crystal; space group; system; experimental value; functional; result
ZnAl2O4 spinel; Fd-3m; -; a = 8.1 Å (H1_1 (spinel type), diffraction); DFT-r2SCAN; a 8.078 Å
RTP (RbTiO(PO4)); -; -; a = 12.963, b = 6.503, c = 10.562 Å (293 K, diffraction, on the paper's own axes); LAK; "a 13.012 Å; length of lattice vector b 6.534 Å; cell length c 10.577 Å"
VCl3; R-3, rhombohedral; -; formation enthalpy -580.7 kJ/mol (298 K); revPBE+D3; enthalpy of formation -1.30 eV/atom
corundum-type Mg4Ta2O9; -; -; -; PBE0; calculated Eg^dir 6.79 eV
Cs2HgSn3S8; P212121, orthorhombic; on the r2SCAN+rVV10 structure; band gap 2.72 eV (orthorhombic); PBE0; calculated Eg^dir 3.29 eV
ZnB12O14(OH)10; P21/c, monoclinic; -; -; optB86b-vdW; enthalpy of formation -2.02 eV/atom
C15 NbCo2; Fd-3m, cubic; -; -; revPBE+D3; net magnetization 0.00 Bohr magnetons per atom
Be4B; P4/nmm, tetragonal; -; volume 8.00 Å³/atom (diffraction); revPBE+D3; cell volume per atom 7.2 Å^3/atom
KCu4AsS4; P21; -; volume 19.65 Å³/atom (293 K, diffraction); MS2; cell volume per atom 19.1 Å^3/atom
Zr2InC MAX phase; P63/mmc; -; -; DFT-PBE; enthalpy of formation -0.73 eV/atom
BaZnF4; Cmc21, orthorhombic; -; -; rVV10, Reuss's bound, as under hydrostatic pressure; bulk modulus B0 56 GPa
La3Si2; P4/mbm, tetragonal; -; a = 7.87, c = 4.5 Å; r²SCAN+D3; "a 7.908 Å; cell length c 4.436 Å"